Computed values

CoTiF6 (space group R-3) by r2SCAN+U and HSE06 -> optical permittivity ε_opt 2.47, ionic dielectric constant 4.63, index of refraction (n) 1.57, birefringence Δn 0.013, reflectivity below the band gap 0.049, electronic polarizability volume 8.21 Å³ per formula unit
Sr7W4O19 (space group C2/m) by HSE06 -> optical permittivity ε_opt 4.03, index of refraction (n) 2.01, birefringence Δn 0.073, reflectivity below the band gap 0.112, electronic polarizability volume 47.6 Å³ per formula unit
SmAlO3 (space group Pnma) by r2SCAN -> optical permittivity ε_opt 4.09, ionic dielectric constant 15.1, index of refraction (n) 2.02, birefringence Δn 0.040, reflectivity below the band gap 0.114, electronic polarizability volume 6.32 Å³ per formula unit
ZnAlBS4 (space group I-4) by r2SCAN -> optical permittivity ε_opt 5.15, ionic dielectric constant 2.57, index of refraction (n) 2.27, birefringence Δn 0.006, reflectivity below the band gap 0.151, electronic polarizability volume 18.2 Å³ per formula unit
magnesium hafnate (MgHfO3) (space group R3c) by r2SCAN -> optical permittivity ε_opt 3.84, ionic dielectric constant 12.4, index of refraction (n) 1.96, birefringence Δn 0.026, reflectivity below the band gap 0.105, electronic polarizability volume 6.59 Å³ per formula unit
spinel ZnCo2S4 by HSE06 -> optical permittivity ε_opt 9.20, index of refraction (n) 3.03, birefringence Δn 0.000, reflectivity below the band gap 0.254, electronic polarizability volume 19.2 Å³ per formula unit
Cu[B(OH)4]Cl (space group P4/n) by r2SCAN and HSE06 -> optical permittivity ε_opt 2.74, ionic dielectric constant 3.62, index of refraction (n) 1.66, birefringence Δn 0.072, reflectivity below the band gap 0.061, electronic polarizability volume 9.36 Å³ per formula unit; vs measured: refractive index = 1.692 (bandylite, at 589 nm, single listed value)
ThCl4 (space group I41/amd) by r2SCAN and r2SCAN+rVV10 -> optical permittivity ε_opt 3.63, ionic dielectric constant 5.91, index of refraction (n) 1.91, birefringence Δn 0.088, reflectivity below the band gap 0.097, electronic polarizability volume 15.1 Å³ per formula unit
Ba3MoO6 (space group C2/m) by HSE06 -> optical permittivity ε_opt 4.20, index of refraction (n) 2.05, birefringence Δn 0.019, reflectivity below the band gap 0.119, electronic polarizability volume 20.8 Å³ per formula unit
SrRh2(SeO3)4 (space group P2/m) by r2SCAN -> optical permittivity ε_opt 4.57, ionic dielectric constant 3.83, index of refraction (n) 2.14, birefringence Δn 0.148, reflectivity below the band gap 0.132, electronic polarizability volume 34.4 Å³ per formula unit
Ca2MgO3 (space group P-3m1) by HSE06 -> optical permittivity ε_opt 3.31, index of refraction (n) 1.82, birefringence Δn 0.001, reflectivity below the band gap 0.085, electronic polarizability volume 7.64 Å³ per formula unit
rhombohedral lanthanum cobalt manganese oxide by HSE06 -> optical permittivity ε_opt 5.93, index of refraction (n) 2.44, birefringence Δn 0.046, reflectivity below the band gap 0.175, electronic polarizability volume 17.5 Å³ per formula unit; vs measured: La2CoMnO6 (monoclinic double perovskite, P21/c): electronic permittivity = 3.84 (ceramic, 300 K, infrared reflectivity)
Li4GeS4 (space group Pnma) by r2SCAN -> optical permittivity ε_opt 4.05, ionic dielectric constant 7.41, index of refraction (n) 2.01, birefringence Δn 0.123, reflectivity below the band gap 0.113, electronic polarizability volume 20.2 Å³ per formula unit
V2WSe4S2 (space group P3m1) by HSE06 -> optical permittivity ε_opt 13.5, index of refraction (n) 3.67, birefringence Δn 1.859, reflectivity below the band gap 0.327, electronic polarizability volume 35.0 Å³ per formula unit
MgZnS2 (space group Cm) by r2SCAN -> optical permittivity ε_opt 4.52, ionic dielectric constant 2.94, index of refraction (n) 2.13, birefringence Δn 0.042, reflectivity below the band gap 0.130, electronic polarizability volume 10.9 Å³ per formula unit
calcium metastannate (CaSnO3) (space group R-3) by HSE06 -> optical permittivity ε_opt 3.43, index of refraction (n) 1.85, birefringence Δn 0.082, reflectivity below the band gap 0.089, electronic polarizability volume 7.14 Å³ per formula unit
Ho(SeO3)Cl (space group Pnma) by r2SCAN -> optical permittivity ε_opt 3.20, ionic dielectric constant 5.10, index of refraction (n) 1.79, birefringence Δn 0.098, reflectivity below the band gap 0.080, electronic polarizability volume 11.1 Å³ per formula unit
α-zinc diphosphide (space group P4_32_12) by r2SCAN -> optical permittivity ε_opt 9.04, ionic dielectric constant 0.90, index of refraction (n) 3.01, birefringence Δn 0.116, reflectivity below the band gap 0.251, electronic polarizability volume 10.2 Å³ per formula unit; vs measured: refractive index = 3.28 (single crystal, at 632.8 nm, in the basal plane, 293 K)
magnesium ultraphosphate (MgP4O11) (space group P2_1/c) by HSE06 -> optical permittivity ε_opt 2.31, index of refraction (n) 1.52, birefringence Δn 0.032, reflectivity below the band gap 0.042, electronic polarizability volume 15.1 Å³ per formula unit
BiOS (space group I4/mmm) by r2SCAN and r2SCAN+rVV10 -> optical permittivity ε_opt 8.90, ionic dielectric constant 46.9, index of refraction (n) 2.98, birefringence Δn 0.208, reflectivity below the band gap 0.248, electronic polarizability volume 9.66 Å³ per formula unit
BiInV2O8 (space group P-3m1) by r2SCAN (remark: has imaginary modes) -> optical permittivity ε_opt 4.17, index of refraction (n) 2.04, birefringence Δn 0.172, reflectivity below the band gap 0.117, electronic polarizability volume 22.2 Å³ per formula unit, maximum polar-mode LO frequency ω_LO 1007 cm^-1
α-gadolinium molybdate by r2SCAN and HSE06 -> optical permittivity ε_opt 3.88, ionic dielectric constant 8.10, index of refraction (n) 1.97, birefringence Δn 0.049, reflectivity below the band gap 0.107, electronic polarizability volume 27.3 Å³ per formula unit; vs measured: Gd2Mo3O12 (orthorhombic, Pba2): refractive index = 1.8545 (single crystal, at 532.1 nm, least principal value)
Li3IrH6 (space group Pnma) by HSE06 -> optical permittivity ε_opt 3.68, index of refraction (n) 1.92, birefringence Δn 0.061, reflectivity below the band gap 0.099, electronic polarizability volume 9.61 Å³ per formula unit
barium cobalt tantalate (Ba3CoTa2O9) (space group P-3m1) by HSE06 -> optical permittivity ε_opt 4.33, index of refraction (n) 2.08, birefringence Δn 0.015, reflectivity below the band gap 0.123, electronic polarizability volume 25.9 Å³ per formula unit